Calculated properties

Within PBEsol, ordered Ba0.5Sr0.5O in No. 187 ((1+1) SL) is found to have a volume of 18.2 Å³ per atom.

Ag2ScInS4 in No. 17 ((2+2) SL) was studied in HSE06, where its volume equals 24.6 Å³ per atom.

Within PET-OMAD-S (machine-learned potential), Cd2Ti4SiC in No. 13 ((2+2) SL) (remark: doubtful: it relaxed to a cell whose proportions differ from the given one's by over 8%) is found to have a volume of 16.4 Å³ per atom.

Within r²SCAN, ordered LiTa0.5Nb0.5FeSn in No. 115 ((1+1) SL) is found to have a volume of 14.3 Å³ per atom.

TiNbMoCu in No. 47 ((1+1) SL) was studied in PBEsol, where its volume equals 15.1 Å³ per atom.

Within r²SCAN, ordered BaMo0.5W0.5O4 in No. 13 ((2+2) SL) is found to have a volume of 16.8 Å³ per atom.

ordered Hf0.5Ti0.5Te2 in No. 12 was studied in rev-vdW-DF2, where its volume equals 28.2 Å³ per atom.

Within PET-OMat-S (machine-learned potential), silver indium selenide (AgInSe2) in No. 31 is found to have a volume of 29.3 Å³ per atom. Measurements on AgInSe2 (I-42d) find a volume of 27.00 Å³/atom (diffraction).

ZrNiCuAl in P-3m1 was studied in r²SCAN, where its volume equals 14.9 Å³ per atom.

Within HSE06, Y2NiRh in No. 59 ((2+2) SL) is found to have a volume of 21.6 Å³ per atom.

ordered YCo2Si0.5Ge0.5 in No. 12 ((2+2) SL) was studied in r²SCAN (remark: doubtful), where its volume equals 15.8 Å³ per atom.

VCuIn in No. 129 was studied in r²SCAN, where its volume equals 15.3 Å³ per atom.

Within r²SCAN+D3(BJ), 1T-vanadium ditelluride is found to have a volume of 25.6 Å³ per atom. In the lab, VTe2 (C2/m) shows a volume of 24.47 Å³/atom (diffraction).

Within PBEsol, ordered Mo0.5W0.5BO4 in No. 81 ((1+1) SL) is found to have a volume of 14.6 Å³ per atom.

TaPd2Ni in I4/mmm was studied in BEEF-vdW, where its volume equals 14.8 Å³ per atom.

Ni3Pd3Sn2 in No. 25 ((1+1) SL) was studied in r²SCAN, where its volume equals 14.5 Å³ per atom.